formula, space group, case, functional, remark, result, observed
hcp Cd, -, at 3 gigapascals, LDA, without LO-TO splitting, top optical phonon 138 cm-1, -
ordered CdS0.5Te0.5, "P-4m2, #115", -, PET-OMAD-S (machine-learned potential), -, bulk modulus 48 GPa, -
cubic H2Lu, -, -, r²SCAN, -, volume 10.4 Å³/atom, volume 10.62 Å³/atom (diffraction)
CNTiV, "P3m1, #156", -, HSE03, -, largest spin moment on one atom 0.743 μB, -
Al3P2N, Imm2, -, PBEsol, -, shear modulus (Hill average) 57.10 GPa; Young's modulus (Hill average) 145.9 GPa; Poisson's ratio (Hill average) 0.278; Vickers hardness (empirical estimate) 8.622 GPa; longitudinal speed of sound in a polycrystal 8.389 km/s, -
ordered Sn0.5Ge0.5O2, "I-4m2, #119", (100)-plane biaxial strain: -4.5%, PBEsol, -, calculated smallest direct gap 2.496 eV, -
sphalerite-type CdTe, -, "+3% biaxial strain in (001), no Poisson relaxation", PET-OMAD-S (machine-learned potential), -, "energy relative to the unstrained cell 15.57 meV/atom; mean in-plane stress, positive in tension 2.250 GPa", -
WIr2Ti, P4/mmm, -, PET-MAD-S 1.6 (machine-learned potential), -, lowest optical phonon at the zone centre (negative if imaginary) 85.78 cm⁻¹, -
Ca3Cd2Hg, "P-3m1, #164", -, PBEsol, -, density 5.716 g/cm³; mean distance to the nearest neighbour 3.227 Å; lattice constant a 5.306 Å; lattice constant c 6.501 Å; mean distance from Hg to its 8 nearest neighbours 3.237 Å; mean distance from Cd to its 8 nearest neighbours 3.257 Å, -
scheelite O4SrW, "I4_1/a, #88", -, PBEsol, -, volume 14.5 Å³/atom, -
HfN4NbV2, "P-6m2, #187", -, r²SCAN, -, elastic constant C33 678.1 GPa; elastic constant C44 149.2 GPa; Poisson's ratio (Hill average) 0.251; longitudinal speed of sound in a polycrystal 7.846 km/s; transverse speed of sound in a polycrystal 4.527 km/s; elastic Debye temperature 698.4 K, -
Ti2CuAl, I4/mmm, -, PBEsol, -, energy of formation -0.26 eV/atom, -